Formula; Space group; System; Theory; Result; expt.
WCo4Cu; F-43m; -; LDA; theoretical E_g 0.00 eV; -
ZrCuSiAs-type LaZnAsO; P4/nmm; -; r²SCAN+rVV10; "onset energy of strong light absorption (abs. coeff. 10/μm) 2.672 eV; R at 589 nm 31.76 %; real part of the complex refractive index at 589 nm 3.582; 589 nm extinction coefficient 0.039; real part of the complex refractive index at 193 nm 1.600; 193 nm extinction coefficient 1.986"; -
intermetallic IrCd₄; Ccce; -; PBEsol; density of states within about 0.4 eV of the Fermi energy 0.446 states/eV per atom; -
AuAgCuPt₂Ba; Cccm; 1/1 superlattice; r²SCAN; formation enthalpy -0.38 eV per atom; -
ThSi2-type YSi₂; I4₁/amd; -; PET-OMat-S (machine-learned potential); formation enthalpy -0.55 eV per atom; -
lautite (CuAsS); Pnma; -; PET-OMAD-S (machine-learned potential); formation enthalpy -0.19 eV per atom; formation enthalpy -64.11 kJ/mol, or -0.2215 eV/atom (298 K, EMF with Cu+ solid electrolyte)
Zr8NiPtAlGa; P4; 2 + 2 superlattice; r²SCAN; "ρ_calc 7.457 g/cc; average nearest-neighbor distance ⟨d_NN⟩ 2.753 Å; unit-cell edge length a 6.707 Å; c lattice constant 10.70 Å; mean bond length at the Ga site for 10-fold coordination 2.849 Å; mean bond length at the Al site for 10-fold coordination 2.865 Å"; -
intermetallic HfPtCo₂Ni₂; P4̄m2; 2/2 superlattice; PBEsol; total magnetic moment per atom 0.48 μB/atom; -